Computed values

With GW (G0W0@PBE), we obtain for wurtzite zinc oxide (#186) (uniaxial ε_[0001] = +3%, ε_⊥ = 0) a theoretical minimum vertical band gap of 1.870 eV. In experiments on unstrained ZnO (wurtzite, P63mc), the band gap is 3.37 eV (bulk). With HSE06@PBE, we obtain for HfGe3Si2N8 (Pm) a theoretical minimum vertical band gap of 3.612 eV. Calculations on LuSiGeNbO8 (#119) with HSE06+D3(BJ)-ATM yield a theoretical minimum vertical band gap of 4.617 eV. With PBEsol, we obtain for LaSnAlTiO6 (#216) (uniaxial [001] strain of -1.2%) a theoretical minimum vertical band gap of 2.002 eV. Calculations on LiAuIn2Se4 (#82) with HSE06@PBE yield a theoretical minimum vertical band gap of 1.051 eV. With HSE06@PBE, we obtain for GeSi5N8 (#6) (+6.75% shear deformation between [010] and [001]) a theoretical minimum vertical band gap of 5.765 eV. Calculations on HfZr3O8 (#25) (+2% equibiaxial strain in (100)) with LDA yield a theoretical minimum vertical band gap of 4.029 eV. Calculations on CuPt-ordered InGaAs2 (#160) ((0001) biaxial strain, ε_∥ = +3.6%, ε_⊥ = 0) with PBE0 (remark: doubtful: the run may have ended in a false, metastable or unconverged electronic or spin state) yield a theoretical minimum vertical band gap of 0.861 eV. In the lab, Ga0.5In0.5As (alloy, F-43m) shows a band gap of 0.72 eV (polycrystal, 300 K, direct, n = 5e16 to 2.5e18 cm-3, photoconductivity). Calculations on Ga4B3P7 (Cm) (+1.5% uniaxial strain along [001]) with HSE06@PBE yield a theoretical minimum vertical band gap of 1.473 eV. Calculations on In3GaSe2S2 (#156) (-2% equibiaxial strain in (0001)) with HSE06@PBE yield a theoretical minimum vertical band gap of 1.645 eV. With rVV10, we obtain for cubic perovskite calcium hafnate (under 2 GPa) a theoretical minimum vertical band gap of 4.011 eV. With PBE, we obtain for ZnAl2GeN4 (#6) (at the lattice parameters of ZnAl2SnN4) a theoretical minimum vertical band gap of 1.107 eV. Calculations on Na2MgGeO4 (#12) (+3% equibiaxial strain in (001)) with PBE0@PBE yield a theoretical minimum vertical band gap of 4.987 eV. With HSE06@PBE, we obtain for Ga5AlP6 (#6) a theoretical minimum vertical band gap of 2.342 eV. With GLLB-SC, we obtain for InGaO3 (R3c) (+1.5% biaxial strain in the (11-20) plane) a theoretical minimum vertical band gap of 3.148 eV. Measurements on unstrained InGaO3 (β-Ga2O3 type, C2/m) find a band gap of 3.3 eV (approximate). With MS2, we obtain for GeSiO4 (#65) a theoretical minimum vertical band gap of 3.621 eV. Calculations on monoclinic zinc tungstate (uniaxial [100] strain of +0.75%) with HSE06@PBE yield a theoretical minimum vertical band gap of 4.793 eV. Calculations on Pb8SSe4Te3 (#156) with PW91 yield a theoretical minimum vertical band gap of 0.970 eV. With GW (G0W0@PBE), we obtain for 3R-tungsten disulfide (-2.25% equibiaxial strain in (0001)) a theoretical minimum vertical band gap of 2.773 eV. As measured, unstrained WS2 (3R, R3m) has a smallest direct gap of 2.06 eV (77 K, A exciton transition energy, exciton binding not added). With r2SCAN, we obtain for YAlIn2N4 (#25) a theoretical minimum vertical band gap of 0.833 eV. With LDA, we obtain for a sheet of Bi2S3 (+1% biaxial strain in its plane) a theoretical minimum vertical band gap of 1.332 eV. With HSE06@PBE, we obtain for InB7N8 (#35) (under 4 GPa) a theoretical minimum vertical band gap of 4.069 eV. With r2SCAN+rVV10, we obtain for a 2D slab of Al2SeS a theoretical minimum vertical band gap of 3.013 eV. Calculations on 3C-silicon carbide (#216) (+1.5% equibiaxial strain in (001)) with HSE06@PBE yield a theoretical minimum vertical band gap of 5.703 eV. Experimentally, unstrained SiC (3C, F-43m) has a smallest direct gap of 6.0 eV (298 K). With HSE06@PBE, we obtain for GaAlN2 (P3m1) (+1.5% biaxial strain in the (0001) plane) a theoretical minimum vertical band gap of 3.986 eV. With LDA, we obtain for zincblende indium phosphide (#216) (+1.2% equibiaxial strain in (110)) a theoretical minimum vertical band gap of 0.418 eV. When unstrained InP (zincblende, F-43m) is measured, the band gap is 1.42 eV. Calculations on Ge7Si3 (#160) (under 0.5 GPa) with GFN1-xTB (tight binding) yield a theoretical minimum vertical band gap of 0.644 eV. With HSE03, we obtain for Sc2AlN3 (P-3m1) (at 3 GPa) a theoretical minimum vertical band gap of 2.857 eV. With GW (G0W0@PBE), we obtain for AlB3N4 (#187) a theoretical minimum vertical band gap of 4.790 eV. With GW (G0W0@PBE), we obtain for KBBF (KBe2BO3F2) a theoretical minimum vertical band gap of 9.029 eV. Experiment gives it an optical gap of 8.43 eV (UV absorption edge). With HSE06@PBE, we obtain for Ba3SrZr2O8 (#38) (uniaxial [001] strain of -1.5%) a theoretical minimum vertical band gap of 5.023 eV. Calculations on a 2D slab of Ti2N2FBr (in-plane ε_xx = ε_yy = +0.5%) with HSE06 yield a theoretical minimum vertical band gap of 1.610 eV.